Computed values

compound  space group  system  method  volume [Å3/atom]  experiment
K3H2F  Immm  at 1.5 GPa  SG4  20  -
SnGe4Si  Imm2  -  rMS-RPBEl  25  -
Al3B2P3As2  R3m  -  r²SCAN  18  -
PGaO2S  P4mm  -  SevenNet-l3i5+D3(BJ) (machine-learned potential)  14  -
ordered CdSe0.8Te0.2  R3m  -  PET-OMat-S (machine-learned potential)  31  -
Ge7C  Amm2  -  PBEsol+D3(BJ)  20  -
Pd3Ge2  P-3m1  -  PET-MAD-S 1.6 (machine-learned potential)  17  -
TiZr5N6  P4/mmm  -  GGA-PBEsol  11  -
TaMoSi2As2  P4mm  -  HSE06  15  -
Ag3SbS2TeSe  P1  -  PET-OMAD-S (machine-learned potential)  26  -
MgSn2Zn2O5  R3m  -  r²SCAN  14  -
Fe3Co4Ge2  P-3m1  -  GGA-PBEsol  11  -
ordered Al0.75Ga0.25P0.5As0.5  Amm2  -1.6% uniaxial strain along [100]  PET-OMAD-S (machine-learned potential)  21  -
TaCo4Al5  P4/mmm  -  r²SCAN  12  -
alpha-cristobalite germanium dioxide  P41212  -  HSE06  16  GeO2 (P42/mnm): volume = 9.21 Å³/atom (diffraction)
ordered YIn0.5Al0.5  Amm2  -  r²SCAN  27  -
ZrTiN2O  C2/m  -  GGA-PBEsol  12  -
WPt3  Pm-3m  -  EAM (force field)  16  -
ordered InAs0.25P0.75  Pm-3m  +1% uniaxial strain along [110]  PET-OMat-S (machine-learned potential)  22  -
ScAlN2  R-3m  at 2.5 GPa  GGA-PBEsol  10  -
MgLa2  Cmcm  -  HSE06  34  -
Ba2SrCdS4  Cmmm  -  GGA-PBEsol  28  -
Pd7Sn  Fm-3m  -  HSEsol  15  -
Mg4SSe3  Pm-3m  +0.8% uniaxial strain along [110]  r²SCAN  20  -